Simulation summary

Task: estimate the GGA-PBEsol result for a neutral indium vacancy defect (VIn) in In2 S4 Te1 (I4/m) (28-atom host supercell).
Answer: calculated maximum bandgap in the neighbourhood of the Fermi energy 0.967 eV and calculated ε(lowest unoccupied) − ε(highest occupied) 0.000 eV

Q: What does HSE give for a neutral gallium-on-platinum antisite defect (GaPt) (site 3 of 3) in Ga3 La2 Pt4 Y1 (C222) (30-atom simulation cell, with respect to the elemental phases) (remark: doubtful: it includes the strain energy of another functional's geometry)?
A: The defect formation enthalpy ΔH_f is 1.57 eV.

Task: estimate the PET-OMat-S (machine-learned potential) result for the (101) surface of Ba1 Fe2 Si2 (I4/mmm) (t_film = 3.8 Å).
Answer: E_surf 1.16 J/m²

Q: What does r²SCAN give for Al6 Ga2 N7 P1 (P3m1)?
A: The unit-cell parameter a is 3.195 angstrom and the lattice constant c is 20.91 angstrom.

Task: estimate the HISS result for the (001) surface of Ge2 In1 K1 O6 (C2/c) (t_film = 8.2 Å).
Answer: EA 4.21 eV

Q: What does r²SCAN give for the (100) surface of Au1 In1 La1 Zn2 (I-4m2) (t_film = 6.5 Å)?
A: The work function φ is 3.57 eV.

Task: estimate the r2SCAN+SOC result for a neutral rhodium vacancy defect (VRh) (site 1 of 2) in La1 Rh4 Sc5 (P4/mmm) (40-atom simulation cell, with respect to the elemental phases) (remark: doubtful: it includes the strain energy of another functional's geometry).
Answer: defect formation enthalpy ΔH_f 2.60 eV

Task: estimate the MGGAC result for cobalt at the lithium position (CoLi) in Ca1 Ga1 Li1 N2 (P21/c) (x_Co = 12.5%).
Answer: total magnetization of the cell 1.998 Bohr magnetons and largest local magnetic moment (spin contribution) 1.886 Bohr magnetons

Q: What does HSE give for the (0001) surface of Hf3 In3 Zr1 (P63/m) (t_film = 5.0 Å)?
A: The work function φ is 3.93 eV.

Q: What does r²SCAN give for beryllium at the nickel position (BeNi) in B20 NiSi (substituted fraction x = 1/16)?
A: The electronic DOS in a window of about ±0.4 eV centered on the Fermi energy is 0.364 states/eV per atom.

Task: estimate the HISS result for MgTm (Pm-3m).
Answer: electronic DOS in a window of about ±0.2 eV centered on the Fermi energy 3.157 states/eV per atom, spin polarization around the Fermi energy -80.12 % and largest local magnetic moment (spin contribution) 1.475 Bohr magnetons

Task: estimate the rev-vdW-DF2 result for tungsten at the titanium position (WTi) in Mg2 Pd9 Ti1 (P4/mmm) (substituted fraction x = 1/4).
Answer: electronic DOS in a window of about ±0.4 eV centered on the Fermi energy 0.801 states/eV per atom

Task: estimate the r²SCAN result for the (100) surface of AgCu2PSe4 (I-42m) (11.4 Å film).
Answer: E_surf 0.42 J/m²

Task: estimate the r²SCAN result for a neutral Se vacancy (next to 1 Cd and 3 Hg) in MgCdHg6Se8 (Amm2) (32-atom cell).
Answer: mean radial shift ⟨Δr⟩ of the defect's first neighbours (negative if inward) -0.214 angstrom and maximum host-atom displacement 2.196 angstrom

Q: What does r²SCAN give for Al1 Co1 Li1 Ta1 (F-43m)?
A: The direction-averaged hole mass m_h (harmonic mean) is 0.469 m₀.

Task: estimate the r2SCAN+SOC result for Ir2 Nb1 Rh1 (P4/mmm).
Answer: formation energy from the elements -0.64 eV/atom

Task: estimate the r2SCAN+rVV10 result for a neutral nickel-on-germanium antisite defect (NiGe) in Ge1 Ni3 (P63/mmc) (24-atom host supercell) (remark: doubtful).
Answer: total magnetization of the cell 3.306 Bohr magnetons

Q: What does mBJ give for trirutile-type MgTa2O6?
A: The calculated maximum bandgap in the neighbourhood of the Fermi energy is 4.273 eV and the calculated ε(lowest unoccupied) − ε(highest occupied) is 4.273 eV.
When MgTa2O6 (P42/mnm) is measured, the band gap is 4.28 eV (absorption edge in optical transmission).

Q: What does BEEF-vdW give for P2 Pd1 Si3 (P1)?
A: The volume is 17.6 Å^3/atom.

Task: estimate the GGA-PBEsol result for a neutral gallium vacancy defect (VGa) (site 1 of 2) in Al6 Ga3 Zn2 (R-3m) (44-atom host supercell).
Answer: electronic DOS in a window of about ±0.4 eV centered on the Fermi energy 0.361 states/eV per atom

Q: What does r²SCAN give for the (10-10) surface of Cd2 Mg1 S3 (P-3m1) (t_film = 9.8 Å)?
A: The calculated E_gap is 0.88 eV.

Q: What does HSE06+D3(BJ) give for bismuth at the tellurium position (BiTe) in Mo1 S3 Te1 W1 (R3m) (substituted fraction x = 1/4)?
A: The calculated maximum bandgap in the neighbourhood of the Fermi energy is 0.531 eV and the calculated ε(lowest unoccupied) − ε(highest occupied) is 0.000 eV.

Task: estimate the r²SCAN result for Ge1 Si2 Ti6 (P-62m).
Answer: calculated E_gap 0.00 eV

Q: What does GGA-PBEsol give for a sheet of Sn3Te2S4?
A: The calculated E_gap is 0.74 eV.

Q: What does rev-vdW-DF2 give for a neutral tin-on-germanium antisite defect (SnGe) (4-fold site) in Ge3 La2 Sn1 Zn4 (P-4m2) (30-atom simulation cell, with respect to the elemental phases) (remark: doubtful: it includes the strain energy of another functional's geometry)?
A: The defect formation enthalpy ΔH_f is 0.23 eV.

Q: What does r²SCAN give for copper at the nickel position (CuNi) (site 3 of 3) in Fe4 Mn1 Ni3 Pt2 (P4mm) (x_Cu = 6.67%)?
A: The unit-cell parameter a is 2.687 angstrom, the lattice constant c is 17.44 angstrom, the average bond length at the dopant site (12 nearest neighbors) is 2.589 angstrom and the ΔV_atom/V_atom is 0.139 %.

Task: estimate the r²SCAN result for Br6 Li1 Rb1 Sn1 (P312) (remark: doubtful).
Answer: direction-averaged hole mass m_h (harmonic mean) 4.133 m₀

Task: estimate the r2SCAN+rVV10 result for Ag substituting for Cu (site 4 of 4) in Mo3Cu4Al4 (Cm) (1 in 12).
Answer: electronic DOS in a window of about ±0.4 eV centered on the Fermi energy 0.485 states/eV per atom

Task: estimate the DD-r2SCANH result for a neutral bromine vacancy defect (Va_Br) (1-fold site) in Br2 N3 S2 V1 (P-1) (32-atom host supercell) (remark: doubtful: the cells may be in different spin or electronic states, so their differences needn't come from the stated change).
Answer: calculated maximum bandgap in the neighbourhood of the Fermi energy 1.876 eV and calculated ε(lowest unoccupied) − ε(highest occupied) 1.876 eV

Task: estimate the SCAN+rVV10 result for the (110) surface of ZrRuRhGa (F-43m) (4.4 Å film).
Answer: electronic DOS in a window of about ±0.2 eV centered on the Fermi energy 0.590 states/eV per atom

Q: What does mBEEF give for the (110) surface of C1 Ge1 Si1 (I41md) (t_film = 4.7 Å)?
A: The EA is 3.31 eV.

Task: estimate the r2SCAN+rVV10 result for a neutral oxygen vacancy defect (VO) (site 2 of 4) in Cu3 Ga4 In1 O8 (Pmm2) (32-atom host supercell) (remark: doubtful).
Answer: total magnetization of the cell 0.249 Bohr magnetons and largest local magnetic moment (spin contribution) 0.014 Bohr magnetons